DFT results

IrPd2NiGe2 [P4/nmm] / GGA-PBEsol / min. optical phonon freq. at Γ (imag. as negative): 26.54 cm⁻¹
In2GaSe2S [Cm] / PBE+D3 / conduction-band effective mass: 0.09 m₀
NbTiO4 [Cmmm], (100) surface, 6.7 Å film / PET-MAD-S 1.6 (machine-learned potential) / specific surface energy: 0.62 J/m2
W2SeTe3 [P3m1] / GGA-PBE / calculated width of the largest electronic gap close to E_F: 0.701 eV / calculated HOMO-LUMO energy gap ΔE_HL: 0.701 eV
Ta3Ti2C5 [C2/m], Nb substituting for Ta (site 1 of 2), 11.1% Nb / GGA-PBEsol / near-Fermi-level density of states (DOS, window half-width ≈ 0.4 eV): 0.298 states/eV per atom
L21 LuCu2In, (110) facet, film 4.6 angstroms in thickness / PBE+D3(BJ) / work function φ: 3.63 eV
HfSTe [P3m1], free-standing 2D crystal, 1 monolayer / rev-vdW-DF2 / ΔE_f: -1.23 eV/atom
tetrataenite (NiFe), (101) facet, film 8.2 angstroms in thickness / GGA-PBE / specific surface energy: 2.14 J/m2
C11b tungsten disilicide / SevenNet-0 (machine-learned potential) / atomic volume: 13.7 Å^3/atom [observed: volume 13.48 Å³/atom (diffraction)]
rutile vanadium dioxide, (001) facet, film 7.0 angstroms in thickness / PET-OMat-S (machine-learned potential) / specific surface energy: 1.52 J/m2
Si2CGe [P3m1] / AM05 (remark: doubtful: it includes the strain energy of another functional's geometry) / ΔE_f: 0.35 eV/atom
NbSiC2 [P6_3mc] / r²SCAN / length of lattice vector a: 3.221 angstrom / lattice constant c: 10.97 angstrom
ScAlO3 [R3c] / GGA-PBE (remark: doubtful: it includes the strain energy of another functional's geometry) / ΔE_f: -3.23 eV/atom
WMoSi4 [C2/m], (100) facet, film 4.1 angstroms in thickness / GGA-PBE / near-Fermi-level density of states (DOS, window half-width ≈ 0.2 eV): 0.767 states/eV per atom
Sb4Se3Te3 [Pm], free-standing 2D crystal, 1 monolayer / HSE06@PBE / calculated direct gap E_g,dir: 0.996 eV
rock-salt indium(III) nitride [Fm-3m] / GGA-PBEsol / length of lattice vector a: 4.648 angstrom